Rh3RuMo2Si2 [I4mm] was studied in PBEsol, where its formation enthalpy equals -0.52 eV/atom.
When PtGe (Pnma) is measured, the formation enthalpy is -91 kJ/mol (by direct synthesis calorimetry). orthorhombic platinum monogermanide was studied in LDA (remark: doubtful: it includes the strain energy of another functional's geometry), where its formation enthalpy equals -0.51 eV/atom.
Within PBEsol, InTi2Hf3 [Cmmm] (pressure: 1.5 GPa) (remark: without LO-TO splitting) is found to have a highest optical phonon frequency at Γ of 222 cm⁻¹.
Y2AsPSe8 [C2] was studied in HSE06+D3(BJ), where its atomic volume equals 25.0 Å3/atom.
Within HSEsol, Co2Y2Te [P-6m2] is found to have a N(E) within ~0.2 eV of E_F of 0.409 states/eV per atom, a spin polarisation near the Fermi level of 45.15 % and a largest single-site spin moment (m_max) of 1.929 Bohr magnetons.
Within PBEsol, Li6TePo2 [Immm] is found to have a reciprocal of the direction-averaged inverse hole effective mass of 0.374 m0, a Hill shear modulus of 16.57 GPa, a polycrystalline Young's modulus (Hill) of 40.71 GPa, a highest zone-center phonon frequency of the computed cell of 349.2 cm⁻¹, a Hill-averaged Poisson ratio of 0.229 and an aggregate compressional wave velocity V_P of 3.209 km/s.
CdCuSb2 [Amm2] (on the lattice of AuCuSb2) was studied in r²SCAN+SOC, where its N(E) within ~0.2 eV of E_F equals 0.306 states/eV per atom and its average v_F equals 10.51 10⁵ m/s.
Within PET-OMAD-S+D3(BJ) (machine-learned potential), Hg2Cd3STe4 [R3m] is found to have a formation enthalpy of -0.22 eV/atom.
Ga2ScN3 [Imm2] was studied in PBEsol, where its bulk modulus B_0 equals 169 GPa.
Zn3Pd2NiSc6 [Cmmm] was studied in BEEF-vdW, where its formation enthalpy equals -0.56 eV/atom.
Within EAM (force field), Cu2AgMg [I-4m2] (remark: without LO-TO splitting) is found to have a highest optical phonon frequency at Γ of 324 cm⁻¹.
ZrTiZn10 [C2/m] was studied in r²SCAN+D3(BJ)-ATM, where its formation enthalpy equals -0.16 eV/atom.
Mn2GeSe4 [Cmmm] was studied in r²SCAN+rVV10 (remark: not the ground state), where its formation enthalpy equals -0.61 eV/atom.
Within r²SCAN, HfMg2O4 [C2/m] (remark: without LO-TO splitting) is found to have a highest optical phonon frequency at Γ of 744 cm⁻¹.
Experimentally, unstrained InPS4 (I-4) has a band gap of 3.44 eV. InPS4 [I-4] (ε_[001] = +1.5%, uniaxial) was studied in DD-RSH-CAM, where its computed band gap E_g equals 4.00 eV.
SnAgHf4N2 [P-6m2] was studied in PET-OMat-S (machine-learned potential), where its Hill shear modulus equals 68.00 GPa, its polycrystalline Young's modulus (Hill) equals 176.5 GPa, its elastic constant C11 equals 239.7 GPa, its elastic constant C12 equals 98.95 GPa, its elastic constant C13 equals 102.1 GPa and its elastic constant C33 equals 224.2 GPa.
Within HISS, TiZrB4 [P6/mmm] (2/2 SL) is found to have a N(E) within ~0.4 eV of E_F of 0.094 states/eV per atom.
Within RPA@r²SCAN, Hf2MnRh [P4/mmm] is found to have a formation enthalpy of -0.60 eV/atom.
Within PBEsol, NiLi [R-3m] (same cell size and shape as MgNi) is found to have a spin polarisation near the Fermi level of -33.29 %, a largest single-site spin moment (m_max) of 0.141 Bohr magnetons, a free-carrier plasma energy averaged over all directions of 3.615 eV, an ab-plane unscreened plasma frequency of 4.374 eV, a c-axis unscreened plasma energy of 0.966 eV and a (ρλ)_avg over directions of 15.38 10⁻¹⁶ Ω m².
TiHf3Ba4O12 [Amm2] was studied in AK13, where its effective mass of electrons equals 2.19 m0.
Within PET-OMat-S (machine-learned potential), Al3InAsSb3 [R3m] is found to have a formation enthalpy of -0.18 eV/atom.
Experimentally, Cu3Ti2 (P4/nmm) has a formation enthalpy of -46.8 kJ/mol (calorimetry). Cu3Ti2 [C2/m] was studied in PBEsol, where its formation enthalpy equals -0.05 eV/atom.
BaBi2O4 [C2/m] was studied in HISS, where its computed band gap E_g equals 2.97 eV.
Within r²SCAN, Bi2SSe2 [R-3m] is found to have a computed minimum vertical band gap of 0.691 eV.
Within LDA (VWN), BiIr2Ti2Sb [P-4m2] (same cell size and shape as Hf2Ir2BiSb) is found to have a computed band gap E_g of 0.69 eV.
Within BEEF-vdW, AlZrC2 [P4/mmm] is found to have a N(E) within ~0.2 eV of E_F of 0.619 states/eV per atom and an average v_F of 4.440 10⁵ m/s.
Within r²SCAN, Hf2NaN3 [P-3m1] (+0.5% (0001) biaxial strain) is found to have a lowest optical phonon frequency at Γ (imaginary shown as negative) of 67.81 cm⁻¹.
cubic indium oxide (+1.2% (001) biaxial strain) was studied in PBEsol, where its elastic strain energy equals 2.761 meV per atom and its mean biaxial stress (tension positive) equals 2.781 GPa.
Within r²SCAN, In4HgSb4S [R3m] (uniaxial strain ∥ [1-100]: +2%, transverse dimensions constant) (remark: without LO-TO splitting) is found to have a highest optical phonon frequency at Γ of 298 cm⁻¹.
CdCuAgSiSe4 [I-4] was studied in vdW-DF3-opt1 (remark: doubtful: it includes the strain energy of another functional's geometry), where its formation enthalpy equals -0.32 eV/atom.
Within vdW-DF3-opt2, RhCo2Y2Si [C2/m] is found to have an atomic volume of 15.7 Å3/atom.
When Si (Ia-3) is measured, the volume is 18.26 Å³/atom (diffraction). Within modified Tersoff (force field), Si [Ia-3] is found to have an atomic volume of 18.1 Å3/atom.